formula & space group & system & theory & result & experiment \\
\hline
monoclinic CuSn$_{2}$GaO$_{4}$ & C2/m & +3% strain along [001], no Poisson relaxation & DFT-PBEsol & energy relative to the unstrained structure 8.343 meV per atom; uniaxial normal stress (compression negative) 6.217 GPa & - \\
KIBr2 & R-3m & - & DFT (LDA) & E$_{f}$ -1.22 eV atom⁻¹ & - \\
SnTe2 & R-3m & - & DFT (LDA) & softest optical mode frequency at q = 0 (negative if unstable) 76.88 cm⁻¹ & - \\
orthorhombic ZrSi$_{3}$CGe$_{3}$ & Pmm2 & - & DFT-HSE06 & softest optical mode frequency at q = 0 (negative if unstable) -56.41 cm⁻¹ & - \\
tetragonal FeAuNi & I4mm & - & PBEsol+DMFT & largest screened d-shell local moment in the paramagnetic phase 2.493 μ_B; largest instantaneous d-shell magnetic moment 2.718 μ_B & - \\
K2SCl6 & Fm-3m & - & DFT-r2SCAN & effective mass of electrons 0.50 mₑ & - \\
orthorhombic Sr$_{2}$Au$_{2}$AsPO$_{8}$ & Amm2 & - & DFT-PBEsol & calculated minimum direct band gap 2.007 eV & - \\
rhombohedral NbInO$_{2}$ & R$\bar{3}$m & - & DFT-HSE06 & calculated band-gap energy 0.00 eV & - \\
B2PSb & R3m & +1% uniaxial strain along [11-20] & optB88-vdW & energy relative to the unstrained structure 1.108 meV per atom; uniaxial normal stress (compression negative) 2.377 GPa & - \\
cubic ZrRhPdAl & F$\bar{4}$3m & - & mBEEF & near-Fermi-level density of states (DOS, window half-width ≈ 0.2 eV) 0.624 states/eV per atom; average electron speed at the Fermi level 4.321 10⁵ m/s & - \\
monoclinic Na$_{2}$H$_{2}$ClF$_{3}$ & Pm & - & DFT-PBEsol & orientationally averaged electronic relative permittivity ε$_{r}$,∞ 1.965; polarization-averaged long-wavelength refractive index 1.402 & - \\
orthorhombic Nb$_{6}$Mo$_{5}$W & Imm2 & - & DFT-HSE06 & atomic volume 16.4 A^3/atom & - \\
cubic ScZrRuCo & F$\bar{4}$3m & in the unit cell of ScZrRuIr & r2SCAN+SOC & magnetic moment 0.13 μB per atom & - \\
orthorhombic Zn$_{2}$AlNO$_{2}$ & Cmc2$_{1}$ & - & DFT-PBEsol & E$_{f}$ -1.53 eV atom⁻¹ & - \\
trigonal ordered Mg$_{0.5}$Zn$_{0.5}$S & P3m1 & +1% axial strain in the [1$\bar{1}$00] direction & DFT-r2SCAN & mean transverse strain ε$_{trans}$ -0.313 % & - \\
monoclinic Ga$_{2}$Al$_{2}$AsSb$_{3}$ & Cm & - & optB88-vdW & calculated minimum direct band gap 0.322 eV & - \\
Ba2SrCaSe4 & P2/m & - & DFT-r2SCAN & reciprocal of the direction-averaged inverse hole effective mass 0.534 mₑ & - \\
rhombohedral NaFeS$_{3}$ & R$\bar{3}$ & (0001) biaxial strain, ε$_{∥}$ = +2%, ε$_{⊥}$ = 0 & DFT-PBEsol & energy relative to the unstrained structure 6.836 meV per atom; average in-plane stress (tensile positive) 2.813 GPa & - \\
SnGeO4 & I-4m2 & +1% biaxial strain in the (001) plane & SCAN+rVV10 & atomic volume 12.1 A^3/atom & - \\
ScNb3 & P63/mmc & - & DFT-PBEsol & near-Fermi-level density of states (DOS, window half-width ≈ 0.2 eV) 1.301 states/eV per atom & - \\
Ba4PoTe3 & Pm-3m & - & DFT-HSE06 & atomic volume 44.4 A^3/atom & - \\
Al4Sb3As & R-3m & at 4.5 GPa & DFT-PBEsol & atomic volume 20.6 A^3/atom & - \\
rhombohedral Zr$_{2}$RuCo$_{3}$ & R$\bar{3}$m & - & HISS & calculated band-gap energy 0.00 eV & - \\
TiP-type zirconium monoarsenide & - & input structure in space group P63/mmc & DFT-HSE06 & calculated band-gap energy 0.00 eV & band gap = 0 eV (metallic, no gap) \\